First-principles data

Ni-In compound Ni31In (space group I4/mmm) / r²SCAN / bulk modulus K: 208 GPa
antifluorite Li2O, atoms: as cut / G₀W₀@r2SCAN / computed G₀W₀ gap: 8.20 eV [measured: band gap 8.0 eV]